Simulation summary

DFT-LDA gives the (010) face of ordered Zr₁.₅Ti₀.₅N [Amm2] (3.8 Å thick layer) a WF of 3.8 eV.

DFT (PBEsol) predicts that the (112̄0) face of Si₃CGe₂ [P3m1] (7.3 Å thick layer) has a WF of 4.7 eV.

DFT (PBE) predicts that the (111) face of iron disilicide [Fm3̄m] (6.2 Å thick layer) has a WF of 5.1 eV. In the lab, FeSi2 (Cmce) shows a work function of 4.7 eV (film, ultraviolet photoelectron spectroscopy).

r2SCAN meta-GGA predicts that the (11-20) surface of PdTe2 [P-3m1] (10.1 Å film) has a WF of 4.8 eV.